Simulation summary

Task: estimate the LDA result for Al4Ga2PNAs4 [C222].
Answer: mean electron effective mass 0.09 m_e

Q: What does MACE-MPA-0 (machine-learned potential) give for MgPbSn2O6 [P4/mmm]?
A: The volume is 13.4 Å³/atom.

Q: What does MACE-MPA-0 (machine-learned potential) give for Na2TaNbO6 [Fm-3m] (remark: without LO-TO splitting)?
A: The highest zone-center phonon frequency is 931 cm-1.

Task: estimate the GFN1-xTB (tight binding) result for hexagonal-diamond germanium.
Answer: volume 24.3 Å³/atom
Measurements on Ge (Fd-3m) find a volume of 22.63 Å³/atom (298 K, diffraction).

Task: estimate the HSE06@PBE result for a 2D slab of indium(II) sulfide (InS) (in-plane uniaxial ε = +1.5%, ⊥ shortest lattice translation, other dimensions kept constant).
Answer: calculated band gap 2.27 eV

Q: What does GGA-PBEsol give for Ti3SiO8 [C2/m]?
A: The density is 4.252 g/cm³, the mean distance to the nearest neighbour is 1.855 Å, the lattice constant a is 8.951 Å, the lattice constant b is 5.792 Å, the lattice constant c is 4.515 Å and the β of the conventional cell is 90.13 °.

Task: estimate the MACE-MPA-0 (machine-learned potential) result for HfTi2C3 [I4/mmm].
Answer: lowest optical phonon at the zone centre (negative if imaginary) 172.3 cm⁻¹

Q: What does MACE-MPA-0 (machine-learned potential) give for PdAu5Al6 [C2/m] (remark: without LO-TO splitting)?
A: The highest zone-center phonon frequency is 315 cm-1.

Q: What does GGA-PBE give for NbWMo2 [Pm] (+1.5% biaxial strain in the (001) plane)?
A: The density of states within about 0.2 eV of the Fermi level is 0.443 states/eV per atom, the energy relative to the unstrained cell is 7.809 meV/atom and the mean in-plane stress, positive in tension is 5.463 GPa.

Q: What does HSE06@PBE give for 1T-tin(IV) selenide ((0001) in-plane biaxial strain of -1.5%)?
A: The calculated smallest direct gap is 1.758 eV.
As measured, unstrained SnSe2 (CdI2 type, P-3m1) has a smallest direct gap of 1.97 eV (single crystal, 77 K, allowed direct transitions, optical absorption edge).

Q: What does r²SCAN give for BaSnS2 [P21/c] (remark: doubtful: it includes the strain energy of another functional's geometry)?
A: The formation energy is -1.46 eV/atom.

Q: What does PET-OMat-S (machine-learned potential) give for MnFe2Ni9 [Cmmm] ((100) in-plane biaxial strain of +1.5%)?
A: The volume is 11.3 Å³/atom.

Task: estimate the PBEsol+D3 result for SnSSe [P3m1] ((0001) biaxial strain, ε∥ = +1.6%, ε⊥ = 0).
Answer: hole mass (harmonic mean over directions) 0.993 m_e

Q: What does GGA-PBEsol give for Ba3ZrHf2O9 [P-3m1]?
A: The density is 7.684 g/cm³, the mean distance to the nearest neighbour is 2.252 Å, the lattice constant a is 5.892 Å, the lattice constant c is 7.217 Å and the mean distance from the Hf site to its 6 nearest neighbours is 2.077 Å.

Task: estimate the GGA-PBEsol result for KYSn2O6 [P4/mmm].
Answer: density 5.876 g/cm³, mean distance to the nearest neighbour 2.169 Å, lattice constant a 4.011 Å, lattice constant c 8.105 Å and mean distance from the Sn site to its 6 nearest neighbours 2.033 Å

Q: What does PBE0@PBE give for HgZnS2 [P3m1]?
A: The calculated smallest direct gap is 1.950 eV.

Task: estimate the SevenNet-l3i5 (machine-learned potential) result for CuInC2O6 [R-3] ((0001) in-plane biaxial strain of +0.75%).
Answer: volume 10.8 Å³/atom

Task: estimate the GGA-PBE result for Cu4InGe [P-6m2].
Answer: density of states within about 0.2 eV of the Fermi level 0.310 states/eV per atom

Q: What does AM05 give for Fe4CoNi5 [P4/mmm]?
A: The density of states within about 0.2 eV of the Fermi level is 0.746 states/eV per atom, the spin polarisation near the Fermi level is -42.75 % and the largest spin moment on one atom is 2.480 μB.

Q: What does PET-OMat-S (machine-learned potential) give for WMoN2 [P3m1] ((0001) in-plane biaxial strain of +1.5%)?
A: The energy relative to the unstrained cell is 7.326 meV/atom and the mean in-plane stress, positive in tension is 7.610 GPa.

Q: What does GGA-PBEsol give for HFeO2 [Pmn21]?
A: The net magnetic moment is 0.25 μB/atom.

Task: estimate the SCAN result for a 2D slab of MnBi2Te4.
Answer: largest spin moment on one atom 4.326 μB

Q: What does GGA-PBE give for Li2TaNbO6 [R-3]?
A: The mean electron effective mass is 0.63 m_e.

Q: What does WC give for cubic barium titanium oxide ([001] axis strained uniaxially by +1.5%)?
A: The mean electron effective mass is 0.58 m_e.
In the lab, unstrained BaTiO3 (phase not stated) shows an electron mass of 10 m_e (smallest effective mass, slightly oxygen-deficient).